Calculated properties

NaCuHgSnSe$_{4}$ in I$\bar{4}$, no. 82 / r2SCAN (remark: without LO-TO splitting) / maximum zone-center phonon frequency (no LO-TO splitting) 231 1/cm
Ga$_{3}$B$_{4}$P$_{7}$ in I$\bar{4}$m2, no. 119, -1% biaxial strain in the (100) plane / HISS / calculated min. direct gap 1.274 eV / elastic strain energy 3.160 meV per atom / average in-plane normal stress (+ tensile, − compressive) -3.463 GPa
Mg$_{6}$Au$_{2}$Pd in P$\bar{3}$m1, no. 164 / r2SCAN / E$_{f}$ -0.46 eV per atom
Ti3IrCo2 in P4/mmm / PBEsol / E$_{f}$ -0.55 eV per atom
HfRhPtMg in I$\bar{4}$m2, no. 119 / vdW-DF3-opt1 / mean atomic volume 16.1 Å³ per atom
RuAu in Fddd, no. 70 / OFR2 / mean density of states in a window of roughly ±0.4 eV centred on E$_{F}$ 1.071 states/eV per atom
CsRbCdZn$_{2}$O$_{4}$ in Cm, no. 8 / r2SCAN / unit-cell edge length a 14.01 angstrom / lattice constant b 3.440 angstrom / lattice constant c 6.552 angstrom / crystallographic density D$_{x}$ 5.773 g/cc / average nearest-neighbour interatomic distance 2.227 angstrom / conventional-cell β 106.7 degrees
Ti2RhPtZn2 in P-6m2 / r2SCAN / elastic stiffness c33 278.9 GPa / elastic stiffness c44 27.07 GPa / Poisson's ratio (Voigt–Reuss–Hill average) 0.375 / longitudinal sound speed in the polycrystalline material 4.869 km/s / transverse elastic wave velocity in the polycrystal 2.175 km/s / θ$_{D}$ from elastic constants 299.3 K
MgGeN$_{2}$ in R$\bar{3}$m, no. 166 / PBEsol / bulk modulus 198 GPa
alpha-TiAu / r2SCAN / mean atomic volume 16.8 Å³ per atom; vs measured: TiAu (Pm-3m): volume 17.23 Å³/atom (diffraction)
RbPbSbBr$_{5}$Cl in P1, no. 1 / r2SCAN / calculated E$_{gap}$ 3.04 eV
Ga2BP3 in P3m1 / r2SCAN / E$_{f}$ -0.28 eV per atom
Cu$_{7}$Si in Fm$\bar{3}$m, no. 225 / GFN1-xTB (tight binding) / min. optical phonon freq. at Γ (imag. as negative) 42.65 1/cm
Si5C3 in R3m / PBEsol / min. optical phonon freq. at Γ (imag. as negative) 81.65 1/cm
B$_{4}$AsP$_{3}$ in Cm, no. 8 / GFN1-xTB (tight binding) / hole conductivity effective mass (directional harmonic mean) 0.283 m_e / Hill shear modulus 135.3 GPa / VRH Young's modulus 316.3 GPa / maximum phonon frequency at Γ (simulation cell) 767.5 1/cm / ΔH$_{mix}$ relative to BAs (P63mc) and BP (P63mc) 13.48 meV per atom / Poisson's ratio (Voigt–Reuss–Hill average) 0.169
Rh$_{3}$Al in P4/mbm, no. 127 / LDA / mean density of states in a window of roughly ±0.4 eV centred on E$_{F}$ 0.862 states/eV per atom
Pt$_{2}$Cu$_{2}$AsPS$_{4}$ in Cm, no. 8, at 4 GPa / PBEsol / mean atomic volume 16.2 Å³ per atom
Mg$_{2}$RhAl$_{3}$ in P6$_{3}$/mmc, no. 194 / optB86b-vdW / mean atomic volume 16.8 Å³ per atom
Ca$_{2}$AuBi in Fm$\bar{3}$m, no. 225, -2.25% biaxial strain in the (001) plane / HSE06 / min. optical phonon freq. at Γ (imag. as negative) 36.83 1/cm
TaNi$_{2}$B$_{4}$ in Immm, no. 71 / LAK / mean density of states in a window of roughly ±0.2 eV centred on E$_{F}$ 0.360 states/eV per atom
LaAgMo$_{2}$O$_{8}$ in I$\bar{4}$, no. 82 / r2SCAN / mean atomic volume 13.9 Å³ per atom
SrSnO$_{3}$ in Cmcm, no. 63 / rigid-ion Morse (force field) / mean atomic volume 13.3 Å³ per atom; vs measured: SrSnO3 (Pnma): volume 13.07 Å³/atom (diffraction)
In$_{2}$Ga$_{2}$AsP$_{2}$Sb in P2, no. 3 / PET-OMat-S (machine-learned potential) / bulk modulus 54 GPa
ScTlGeI$_{6}$ in P312, no. 149 / PBEsol / E$_{f}$ -1.00 eV per atom
Mg$_{2}$Cd$_{2}$HgTe$_{5}$ in R3m, no. 160, -3.6% biaxial strain in the (0001) plane, other dimensions held / PBEsol / min. optical phonon freq. at Γ (imag. as negative) 13.70 1/cm
LaK$_2$RbBr$_6$ in R3, on the lattice of RbK2LaI6 / M05 / calculated E$_{gap}$ 5.92 eV
Ba$_{2}$Cd$_{2}$Au$_{4}$ZnAg in C222, no. 21 / PBEsol / mean atomic volume 23.7 Å³ per atom
ScPd$_{2}$Sb in I4/mmm, no. 139 / PET-MAD-S 1.6 (machine-learned potential) / bulk modulus 113 GPa
Ca$_{3}$ZnO$_{4}$ in Cmmm, no. 65, -0.8% uniaxial strain along [001] / HSE06 / calculated min. direct gap 4.694 eV
Cd$_{2}$SiSeS$_{3}$ in P1, no. 1 / PET-OMAD-S (machine-learned potential) / bulk modulus 35 GPa
KInC$_{2}$O$_{6}$ in R$\bar{3}$, no. 148, -0.8% biaxial strain in the (0001) plane / r2SCAN / static dielectric constant ε$_{0}$ 6.8
NbTaMo$_{4}$ in P3m1, no. 156 / BEEF-vdW / mean density of states in a window of roughly ±0.2 eV centred on E$_{F}$ 0.507 states/eV per atom